Calculated properties

crystal	space group	system	functional	result	experimental value
Hf₂RuSiO₈	P4̄m2, tetragonal	pressure: 1.5 GPa	PBE	a 3.437 Å; unit cell dimension c 10.30 Å; density 8.382 g/cm3; mean nearest-neighbour (NN) spacing 1.993 Å; average of the 4 shortest interatomic distances from the Ru site 2.026 Å	-
BaZrTe₃	P6₃/mmc, hexagonal	-	PBE	a 7.790 Å; unit cell dimension c 6.638 Å; density 5.819 g/cm3; mean nearest-neighbour (NN) spacing 3.103 Å	-
B2 ruthenium aluminide	-	pressure: 3 GPa	r2SCAN	a 2.969 Å; density 8.124 g/cm3; mean nearest-neighbour (NN) spacing 2.571 Å; distance from ruthenium to the closest atom in its first coordination shell 2.571 Å; longest Ru–X distance (X = first-shell neighbor) 2.571 Å; relative change in volume ΔV/V_0 -1.300 %	RuAl (Pm-3m) at ambient pressure: a = 2.992 Å (diffraction); RuAl (CsCl type (B2), Pm-3m) at ambient pressure: density = 7.87 g/cm³ (theoretical density)
Sr₂Mn₁₄In₃	R3̄, rhombohedral	-	PBE	a 9.151 Å; unit cell dimension c 13.94 Å	-